Calculated properties

Compound & Space group & System & measured & Method & Remark & Result \\
\hline
CoMn8 & I4/mmm & - & - & vdW-DF2 & not the ground state; doubtful & density of states within about 0.2 eV of the Fermi energy 1.809 states/eV per atom \\
AuNiSb & F$\bar{4}$3m, no. 216 & - & - & DFT-r2SCAN & - & density of states within about 0.2 eV of the Fermi energy 0.508 states/eV per atom; average v$_F$ 7.919 10⁵ m/s; free-carrier plasma energy averaged over all directions 6.987 eV; ρ × λ (directional average) 8.508 10⁻¹⁶ Ω m² \\
Hf3Zr & Pmm2 & - & - & DFT-PBEsol & - & compression modulus 110 GPa \\
AgK$_2$Rb$_2$F$_5$ & C2/m, no. 12 & - & - & DFT-r2SCAN & - & mass density 3.927 g cm⁻³; nearest-neighbor distance averaged over all atoms 2.592 angstrom; lattice constant a 12.44 angstrom; lattice parameter b 3.824 angstrom; unit cell dimension c 9.210 angstrom; conventional unit cell angle β 119.2 degrees \\
Mg3BN3 & P4/mmm & -3% biaxial strain in the (001) plane & unstrained Mg3BN3 (P63/mmc): volume 12.46 Å³/atom (diffraction) & PET-MAD-S 1.6 (machine-learned potential) & - & V/N 10.2 Å^3/atom \\
Rb$_2$PI$_5$ & I4mm, no. 107 & - & - & DFT-r2SCAN & - & hole eff. mass (directional harmonic avg.) 1.806 m_0 \\
LuNbGe4 & Amm2 & on the lattice of LuHfGe4 & - & DFT-PBEsol & doubtful: it relaxed to a cell whose proportions differ from the given one's by over 8%; without LO-TO splitting & maximum zone-center phonon frequency (no LO-TO splitting) 227 cm^-1 \\
TaIrCu & Cmcm, no. 63 & - & - & optB88-vdW & - & density of states within about 0.2 eV of the Fermi energy 0.400 states/eV per atom \\
NiAu$_2$CuSn$_2$ & Immm, no. 71 & external pressure of 16 GPa & - & DFT (LDA) & - & density of states within about 0.2 eV of the Fermi energy 0.374 states/eV per atom \\
Ga$_3$AlAsSb$_3$ & P3m1, no. 156 & - & - & DFT-HSE06 & - & compression modulus 57 GPa \\
fluorite-type PtIn$_2$ & - & -1.2% equibiaxial strain in (111) & - & PET-OMAD-S (machine-learned potential) & - & frequency of the lowest Γ-point optical mode (negative values denote imaginary frequencies) 135.8 cm^-1 \\
Zr$_2$NbAu & P4/mmm, no. 123 & - & - & DFT-HSE06 & - & density of states within about 0.2 eV of the Fermi energy 0.826 states/eV per atom \\
Na$_2$CuAg$_3$Cl$_6$ & C2, no. 5 & -3.6% (100) biaxial strain, out-of-plane dimension fixed & - & DFT-PBEsol & - & energy relative to the unstrained structure 5.757 meV per atom; half-trace of the in-plane stress tensor (compression negative) -0.715 GPa \\
TaPd$_2$P$_2$ & P$\bar{3}$m1, no. 164 & - & - & SevenNet-0 (machine-learned potential) & - & polycrystalline shear modulus in the Voigt-Reuss-Hill approximation 18.01 GPa; E$_{VRH}$ 52.37 GPa; C$_{11}$ 222.2 GPa; C$_{12}$ 193.3 GPa; C$_{13}$ 170.9 GPa; C$_{33}$ 199.5 GPa \\
Ba$_6$ZrSe$_5$S$_3$ & Fmm2, no. 42 & - & - & optB88-vdW & - & E$_{form}$ -2.09 eV atom⁻¹ \\
Cd$_3$Hg$_2$S$_5$ & R3m, no. 160 & -1% uniaxial strain parallel to [0001] & - & DFT-r2SCAN & - & frequency of the lowest Γ-point optical mode (negative values denote imaginary frequencies) 19.45 cm^-1 \\
NaAu$_3$SnTe$_4$ & P$\bar{4}$3m, no. 215 & - & - & SCAN & doubtful & density of states within about 0.2 eV of the Fermi energy 0.518 states/eV per atom \\
InGaAl2N4 & C2/m & at 4 GPa & - & PBE0 & without LO-TO splitting & maximum zone-center phonon frequency (no LO-TO splitting) 734 cm^-1 \\
HfTi$_2$SiO$_8$ & Imm2, no. 44 & - & - & MACE-MPA-0 (machine-learned potential) & - & V/N 10.4 Å^3/atom \\
Li$_7$TaO$_6$ & R3, no. 146 & +2.4% (0001) biaxial strain, out-of-plane dimension fixed & - & HISS & - & calculated lowest direct bandgap 7.074 eV \\
K$_3$VO$_4$ & I$\bar{4}$2m, no. 121 & +2% equibiaxial strain in (001) & - & DFT-PBEsol & without LO-TO splitting & maximum zone-center phonon frequency (no LO-TO splitting) 812 cm^-1 \\
Mg$_4$Nb$_2$O$_9$ & P6$_3$/m, no. 176 & - & - & SevenNet-l3i5+D3(BJ) (machine-learned potential) & - & C$_{44}$ 50.15 GPa; Voigt-Reuss-Hill Poisson ratio ν$_{VRH}$ 0.289; polycrystalline longitudinal elastic wave velocity v$_l$ 7.045 km s⁻¹; aggregate shear-wave velocity V$_S$ 3.837 km s⁻¹; elastic-constant Debye temperature T$_D$ 570.1 K \\
zinc-blende MgO & - & - & MgO (Fm-3m): band gap 7.77 eV (reflectance) & DFT-HSE06 & - & calculated lowest direct bandgap 5.192 eV \\
Ca$_3$AlGa$_2$Si$_2$NbO$_{14}$ & C2, no. 5 & -0.5% uniaxial strain parallel to [100] & - & PET-MAD-S 1.6 (machine-learned potential) & - & V/N 12.1 Å^3/atom \\